First-principles data

[r2SCAN] Fe2Co2Sr4O11 (Pmm2, orthorhombic): mean atomic volume = 12 Å³ per atom
[PBE] MgCaTe2 (Pna21, orthorhombic): mean atomic volume = 36 Å³ per atom
[PBE] spinel cadmium chromium sulfide (Fd-3m, cubic): mean atomic volume = 20 Å³ per atom [measured: volume 19.05 Å³/atom (diffraction)]
[r²SCAN+rVV10] Be3As2 (P63/mmc): mean atomic volume = 15 Å³ per atom
[PBE] NiSc2B6 (Pmma, orthorhombic): mean atomic volume = 9 Å³ per atom
[r²SCAN+rVV10] Mg3TeSeS (Cc, monoclinic): mean atomic volume = 27 Å³ per atom
[r2SCAN] Ga5PdU (P4/mmm, tetragonal): mean atomic volume = 18 Å³ per atom
[r2SCAN] Pb3MgCa5 (P63/mcm, hexagonal): mean atomic volume = 30 Å³ per atom